First-principles data

Q: What does DD-RSH-CAM give for cadmium indium sulfide (space group I-42m, tetragonal)?
A: The calculated direct gap Eg,dir is 2.843 eV.
In experiments on CdIn2S4 (Fd-3m), the smallest direct gap is 2.47 eV (300 K, photovoltaic effect).

Task: estimate the DFT-HSE06 result for Cd2Hg3SSe4 (space group R3m, rhombohedral).
Answer: calculated direct gap Eg,dir 0.400 eV

Q: What does DFT-HSE06 give for β-beryllium oxide (+1.5% uniaxial deformation along [100])?
A: The calculated direct gap Eg,dir is 9.128 eV.
In the lab, unstrained BeO (P63mc) shows a band gap of 10.59 eV (ground-state structure, not zinc-blende; at Γ).

Task: estimate the DFT-PBEsol result for Sr5MgS6 (space group C2/m, monoclinic) (-1.2% uniaxial deformation along [010]).
Answer: calculated direct gap Eg,dir 2.853 eV

Task: estimate the PBE0 result for Be3CdZn2Te6 (space group P3m1, trigonal).
Answer: calculated direct gap Eg,dir 2.945 eV

Q: What does DFT (LDA) give for CaSnCl4 (space group C2/m, monoclinic)?
A: The calculated direct gap Eg,dir is 2.885 eV.

Q: What does DFT-HSE06 give for SrPtTeO6 (space group P312) (-3% biaxial strain in the (0001) plane)?
A: The calculated direct gap Eg,dir is 4.486 eV.

Task: estimate the DD-RSH-CAM result for Cs5K3S2Se2 (space group Cm, monoclinic) (uniaxial ε_[100] = +2.4%, ε⊥ = 0).
Answer: calculated direct gap Eg,dir 4.025 eV

Q: What does r2SCAN+D4 give for MgTe (space group R-3m) (-3% uniaxial strain along [11-20])?
A: The calculated direct gap Eg,dir is 2.913 eV.
In experiments on unstrained MgTe (F-43m), the band gap is 3.5 eV (quoted in the Experimental column of Table 1).

Q: What does RS-DDH give for Na2ThP2 (space group P-3m1) (+3% uniaxial strain along [0001])?
A: The calculated direct gap Eg,dir is 2.285 eV.

Task: estimate the DFT (LDA) result for YFI2 (space group P63/mmc, hexagonal) (biaxially strained by -3% in the (11-20) plane).
Answer: calculated direct gap Eg,dir 2.294 eV

Task: estimate the MN15 result for Mg2BeP2 (space group P3m1, trigonal).
Answer: calculated direct gap Eg,dir 4.282 eV